compound & space group & system & expt. & theory & atomic volume [Å^3/atom] \\
\hline
wurtzite gallium mononitride & - & (0001) biaxial strain, ε = -1% & unstrained GaN (P63mc): volume 11.52 Å³/atom (diffraction) & GFN1-xTB (tight binding) & 12.8 \\
fluorite-type AuIn$_2$ & - & (001) biaxial strain, ε = -3% & unstrained AuIn2 (Fm-3m): volume 22.91 Å³/atom (diffraction) & PBEsol+D3(BJ) & 21.8 \\
fluorite-type LuH2 & Fm-3m & - & volume 10.62 Å³/atom (diffraction) & WC & 10.1 \\
BAl$_2$As$_3$ & #156 & - & - & PBE & 20.4 \\